| Crystal | Space group | Case | Functional | Remark | Average volume per atom [Å^3/atom] | experiment |
|---|---|---|---|---|---|---|
| rhombohedral C1 Si3 | R3m | - | LDA | - | 14.0 | - |
| MgCd4Se2Te3 | I-4m2 | - | PET-OMAD-S (machine-learned potential) | - | 31.2 | - |
| rhombohedral Cu1 In1 O2 | R3m | at 1.5 GPa | PBE | - | 14.0 | Cu1 In1 O2 (R-3m) at ambient pressure: volume = 13.60 Å³/atom (diffraction) |
| trigonal As1 Ga1 In2 Sb2 | P3m1 | at 1.5 GPa | LDA | - | 29.0 | - |
| monoclinic Hf3 O8 Si1 | P2/m | - | PET-MAD-S 1.6+D3(BJ) (machine-learned potential) | - | 11.3 | - |
| trigonal Al3 As2 Sb1 | P3m1 | - | PBEsol | doubtful | 25.0 | - |
| orthorhombic Si4 Ti3 V1 | Pmmm | -3% isotropic strain within the (010) plane | MACE-MPA-0 (machine-learned potential) | - | 13.9 | - |
| trigonal C5 N1 Ti6 | P-3m1 | - | r²SCAN | - | 10.1 | - |
| orthorhombic Hf1 O8 Zr3 | C222 | - | PBE | - | 14.5 | - |
| cubic SrVO3 | - | - | PET-OMat-S (machine-learned potential) | - | 12.0 | volume = 11.35 Å³/atom (diffraction) |
| orthorhombic Hf1 O6 Sr2 Ti1 | Pmm2 | - | r²SCAN | - | 13.0 | - |
| trigonal Mo2 S7 Se1 W2 | P3m1 | - | GFN1-xTB (tight binding) | doubtful: it relaxed to a cell whose proportions differ from the given one's by over 8% | 17.5 | - |
| NiPt | R-3m | - | PBEsol | - | 13.0 | - |
| alpha-GeTe | - | -2% isotropic strain within the (0001) plane | LDA | - | 25.1 | unstrained GeTe (Fm-3m): volume = 27.27 Å³/atom (diffraction) |
| tetragonal Ca1 O2 Os1 Se1 | P4/mmm | at 9 GPa | PBE | - | 15.5 | - |
| trigonal I1 Si2 Y3 | P-3m1 | - | PET-OMAD-S (machine-learned potential) | - | 26.3 | - |
| cubic SrSnO3 | - | - | PBE | - | 13.9 | SrSnO3 (Pnma): volume = 13.07 Å³/atom (diffraction) |
| monoclinic Ge1 Hf2 O8 Si1 | Pm | - | PBEsol | - | 10.5 | - |
| rhombohedral Cd1 Ge1 Mg1 O6 Si1 | R3 | +1.5% isotropic strain within the (0001) plane | PBE | - | 10.6 | - |
| cubic C1 In1 Mn3 | Pm-3m | in the ferromagnetic phase | AM05 | - | 11.5 | - |
| tetragonal Co2 Ir1 | I4/mcm | - | PBEsol | - | 13.0 | - |
| orthorhombic Hf1 S4 Sn1 | Cmmm | +0.75% axial strain in the [100] direction | PET-OMAD-S (machine-learned potential) | - | 22.6 | - |
| cubic Ca1 O3 Ta1 | Pm-3m | - | optB88-vdW | - | 12.9 | - |
| tetragonal C3 Si2 | I-4m2 | +1.2% axial strain in the [001] direction | Tersoff (force field) | - | 9.6 | - |
| tetragonal Mg2 S1 Se1 | P-4m2 | - | PET-MAD-S 1.6+D3(BJ) (machine-learned potential) | - | 24.1 | - |
| monoclinic Co2 Fe3 Ni2 | Cm | +1.5% isotropic strain within the (010) plane | PBEsol | - | 11.1 | - |
| TiWN2 | P-6m2 | - | PBE | - | 10.0 | - |
| hexagonal As1 Br2 K1 Sr2 | P-6m2 | - | PBEsol | - | 33.3 | - |
| trigonal S1 Se3 V2 | P3m1 | +2% isotropic strain within the (0001) plane | LDA | - | 18.6 | - |
| tetragonal Bi1 Na1 O6 Ti2 | P4/mmm | - | vdW-DF-C09 | - | 11.6 | - |
| Zn4CI4 | I4/mmm | - | PBEsol | - | 21.7 | - |
| trigonal Al1 Ga1 In2 N4 | P3m1 | at 3 GPa | revPBE | - | 13.6 | - |